DFT results

MgO (space group Fm-3m) | LDA+U+SOC | calculated width of the largest electronic gap close to EF: 4.718 eV | calculated energy separation between the highest filled and lowest empty states: 4.718 eV [experiment: band gap 8.0 eV (probably optical gap)]
orthorhombic barium metavanadate (space group C222, no. 21), Ge replacing vanadium (Ge_V) (site 1 of 2), on 1 of 6 sublattice sites | DD-r2SCANH (remark: doubtful) | calculated width of the largest electronic gap close to EF: 3.322 eV
baddeleyite-type titanium dioxide (space group P21/c, no. 14), Ge replacing O (Ge_O) (3-fold site), 6.25% Ge substitution | DFT (PBEsol) (remark: doubtful: the moment doesn't fit the electron count, so bands are partly filled on this k-mesh) | calculated width of the largest electronic gap close to EF: 1.578 eV | calculated energy separation between the highest filled and lowest empty states: 0.000 eV [experiment: TiO2 (TiO2(B)): band gap 3.0 eV (n-type)]
Ge7Si3 (space group I-4m2) | DFT (PBEsol) | calculated width of the largest electronic gap close to EF: 0.313 eV | calculated energy separation between the highest filled and lowest empty states: 0.313 eV
trigonal Ca1 O8 Zn7 (space group P3m1, no. 156), Hg replacing Zn (Hg_Zn) (site 3 of 3), 7.14% Hg substitution | DD-r2SCANH | calculated width of the largest electronic gap close to EF: 2.812 eV | calculated energy separation between the highest filled and lowest empty states: 2.812 eV
orthorhombic Br4 Fe1 Na2 (space group Cmmm, no. 65) | M11 | calculated width of the largest electronic gap close to EF: 9.435 eV | calculated energy separation between the highest filled and lowest empty states: 9.435 eV | highest spin moment of any atom: 3.734 μB
tetragonal Cd1 O5 Zn4 (space group I-4m2, no. 119), Cu replacing Zn (Cu_Zn) (site 1 of 2), on 1 of 20 sublattice sites | DD-r2SCANH | calculated width of the largest electronic gap close to EF: 2.265 eV | calculated energy separation between the highest filled and lowest empty states: 2.265 eV | cell spin magnetic moment: 1 μB | highest spin moment of any atom: 0.792 μB
triclinic Cd7 Mg1 S4 Se4 (space group P1, no. 1), neutral Cd interstitial (Cd_i), 32 atoms per supercell | r2SCAN+rVV10 | calculated width of the largest electronic gap close to EF: 0.976 eV | calculated energy separation between the highest filled and lowest empty states: 0.000 eV
monoclinic Cd6 Mg1 Te7 (space group Cm, no. 8), Zn replacing Cd (Zn_Cd) (site 3 of 3), on 1 of 12 sublattice sites | hybrid DFT (HSE06) | calculated width of the largest electronic gap close to EF: 1.717 eV | calculated energy separation between the highest filled and lowest empty states: 1.717 eV
rhombohedral Cu3 O8 P2 (space group R3, no. 146) | HSEsol (remark: not the ground state; doubtful) | calculated width of the largest electronic gap close to EF: 3.234 eV
Sn1 Te2 Zn1, neutral Te vacancy (V_Te) (next to 3 Sn) in a sheet, 36 atoms per supercell | HISS | calculated width of the largest electronic gap close to EF: 0.709 eV | calculated energy separation between the highest filled and lowest empty states: 0.709 eV
tetragonal B1 Ca1 N1 Pd1 (space group P4/nmm, no. 129) | hybrid DFT (HSE06) | calculated width of the largest electronic gap close to EF: 0.561 eV | calculated energy separation between the highest filled and lowest empty states: 0.561 eV
monoclinic Se2 Te5 Zn7 (space group Cm, no. 8), Br replacing Te (Br_Te) (site 5 of 5), on 1 of 15 sublattice sites | hybrid DFT (HSE06) | calculated width of the largest electronic gap close to EF: 1.390 eV | calculated energy separation between the highest filled and lowest empty states: 0.000 eV
monoclinic Al5 As3 Ga3 P5 (space group Cm, no. 8), Cd replacing Ga (Cd_Ga) (site 3 of 3), on 1 of 6 sublattice sites | mTASK | calculated width of the largest electronic gap close to EF: 1.959 eV | calculated energy separation between the highest filled and lowest empty states: 0.000 eV
monoclinic Ge1 O5 Sc2 (space group C2/c, no. 15), neutral Sc vacancy (V_Sc) (site 3 of 3), 48 atoms per supercell | HISS (remark: doubtful) | calculated width of the largest electronic gap close to EF: 3.353 eV
monoclinic Mg2 O7 Zn5 (space group C2/m, no. 12), Ag replacing Zn (Ag_Zn) (site 1 of 3), on 1 of 15 sublattice sites | DFT (LDA) | calculated width of the largest electronic gap close to EF: 0.668 eV | calculated energy separation between the highest filled and lowest empty states: 0.078 eV
rhombohedral Bi1 Cs1 Se2 (space group R-3m, no. 166), Sb replacing Bi (Sb_Bi), on 1 of 7 sublattice sites | hybrid DFT (HSE06) | calculated width of the largest electronic gap close to EF: 1.331 eV | calculated energy separation between the highest filled and lowest empty states: 1.331 eV
monoclinic zirconium trisulfide (space group P21/m, no. 11), Ga replacing Zr (Ga_Zr), on 1 of 8 sublattice sites | hybrid DFT (HSE06) (remark: doubtful) | calculated width of the largest electronic gap close to EF: 0.834 eV [experiment: undoped ZrS3 (monoclinic, P21/m): optical gap 2.17 eV (single crystal, optical transmission)]
tetragonal nickel tantalate (space group P42/mnm, no. 136), Cd replacing Ni (Cd_Ni), on 1 of 4 sublattice sites | r2SCAN+rVV10 | calculated width of the largest electronic gap close to EF: 2.488 eV | calculated energy separation between the highest filled and lowest empty states: 2.488 eV
monoclinic Al4 As5 In3 P2 (space group Cm, no. 8), neutral P on the As site (P_As) (site 4 of 5), 42 atoms per supercell | HSE12 | calculated width of the largest electronic gap close to EF: 2.323 eV | calculated energy separation between the highest filled and lowest empty states: 2.323 eV
orthorhombic Cd3 O4 Zn1 (space group Pmn21, no. 31), Au replacing Zn (Au_Zn), on 1 of 4 sublattice sites | hybrid DFT (HSE06) | calculated width of the largest electronic gap close to EF: 0.780 eV | calculated energy separation between the highest filled and lowest empty states: 0.780 eV | cell spin magnetic moment: 1 μB | highest spin moment of any atom: 0.352 μB [experiment: undoped Cd3 O4 Zn1 (alloy, Fm-3m): optical gap 2.8 eV]
orthorhombic Br7 Cl1 Li4 Mn2 (space group Imm2, no. 44), middle one of the dopant pairs | DFT (r2SCAN) | calculated width of the largest electronic gap close to EF: 2.848 eV | calculated energy separation between the highest filled and lowest empty states: 2.848 eV
orthorhombic As7 B2 Ga1 In4 (space group Imm2, no. 44) | hybrid DFT (HSE06) | calculated width of the largest electronic gap close to EF: 0.431 eV | calculated energy separation between the highest filled and lowest empty states: 0.431 eV
monoclinic S1 Se3 Sr4 (space group P2/c, no. 13), Sb replacing Se (Sb_Se) (site 3 of 3), on 1 of 12 sublattice sites | DD-r2SCANH (remark: doubtful) | calculated width of the largest electronic gap close to EF: 1.471 eV
orthorhombic Pt1 Sb1 Si1 (space group Pbca, no. 61) | hybrid DFT (HSE06) | calculated width of the largest electronic gap close to EF: 0.463 eV | calculated energy separation between the highest filled and lowest empty states: 0.463 eV
tetragonal lutetium pyrosilicate (space group P41212, no. 92), neutral O vacancy (V_O) (site 3 of 4), 44 atoms per supercell | DFT (r2SCAN) | calculated width of the largest electronic gap close to EF: 4.954 eV | calculated energy separation between the highest filled and lowest empty states: 4.954 eV [experiment: undoped Lu2Si2O7 (C2/m): optical gap 7.15 eV (10 K, exciton peak in synchrotron VUV luminescence excitation)]
In3Al3PAs5 (space group R3) | hybrid DFT (HSE06) | calculated width of the largest electronic gap close to EF: 1.608 eV | calculated energy separation between the highest filled and lowest empty states: 1.608 eV
tetragonal Cr1 F5 Rb2 (space group P4/mmm, no. 123) | DFT (PBEsol) | calculated width of the largest electronic gap close to EF: 1.515 eV | calculated energy separation between the highest filled and lowest empty states: 1.515 eV
rhombohedral Al6 As6 Ga1 Sb1 (space group R3m, no. 160), neutral Sb on the Al site (Sb_Al) (site 4 of 6), 42 atoms per supercell | DFT (r2SCAN) | calculated width of the largest electronic gap close to EF: 0.243 eV | calculated energy separation between the highest filled and lowest empty states: 0.243 eV
Cs2S (space group Pnma) | DFT (PBEsol) | calculated width of the largest electronic gap close to EF: 2.239 eV | calculated energy separation between the highest filled and lowest empty states: 2.239 eV
rhombohedral F6 Fr1 Os1 (space group R-3, no. 148), neutral F interstitial (F_i), 24 atoms per supercell | DFT (r2SCAN) (remark: doubtful: the moment doesn't fit the electron count, so bands are partly filled on this k-mesh) | calculated width of the largest electronic gap close to EF: 1.888 eV | calculated energy separation between the highest filled and lowest empty states: 0.000 eV
wadsleyite (magnesium orthosilicate), Na replacing Mg (Na_Mg) (site 1 of 3), on 1 of 8 sublattice sites | DFT (LDA) | calculated width of the largest electronic gap close to EF: 4.899 eV | calculated energy separation between the highest filled and lowest empty states: 0.000 eV [experiment: undoped Mg2SiO4 (forsterite, Pnma): band gap 8.4 eV (single crystal)]